First-principles data

- PdP₃ (Im3̄): r2SCAN meta-GGA formation enthalpy -0.29 eV/atom
- CsIBr₂ (R3̄m): rev-vdW-DF2 formation enthalpy -1.02 eV/atom
- TaAs (I4₁md): r2SCAN+rVV10 formation enthalpy -0.66 eV/atom
- GeClF (P2₁/c): r2SCAN+rVV10 formation enthalpy -1.56 eV/atom
- AlTeI (P6₃mc): r2SCAN+rVV10 formation enthalpy -0.64 eV/atom
- Cs₂TlAlH₆ (Fm3̄m): HSE06 hybrid DFT formation enthalpy -0.14 eV/atom
- CsBiBr₄ (P4/nbm): r2SCAN+rVV10 formation enthalpy -1.14 eV/atom
- Li2MgSe2 (P-3m1): r2SCAN+rVV10 formation enthalpy -1.42 eV/atom
- NiAs-type RhBi: r2SCAN meta-GGA formation enthalpy -0.19 eV/atom
- Li₂Si₃O₇ (Aem2): r2SCAN+rVV10 formation enthalpy -2.90 eV/atom
- KVCl₆ (C2/c): r2SCAN+rVV10 formation enthalpy -1.55 eV/atom
- α-Li₃BN₂: r2SCAN+rVV10 formation enthalpy -0.98 eV/atom; vs experiment: formation enthalpy -534.5 kJ/mol (high-temperature oxide melt drop solution calorimetry)
- hafnon (HfSiO₄): r2SCAN meta-GGA formation enthalpy -3.47 eV/atom; vs experiment: formation enthalpy -2050.6 kJ/mol (hafnon (zircon structure), 298 K, drop solution calorimetry)
- RuCu₂Be₃ (P3̄m1): r2SCAN meta-GGA formation enthalpy -0.19 eV/atom
- LiScSe2 (P3m1): r2SCAN+rVV10 formation enthalpy -1.80 eV/atom
- NaGaTe₂ (Pna2₁): r2SCAN+rVV10 formation enthalpy -0.68 eV/atom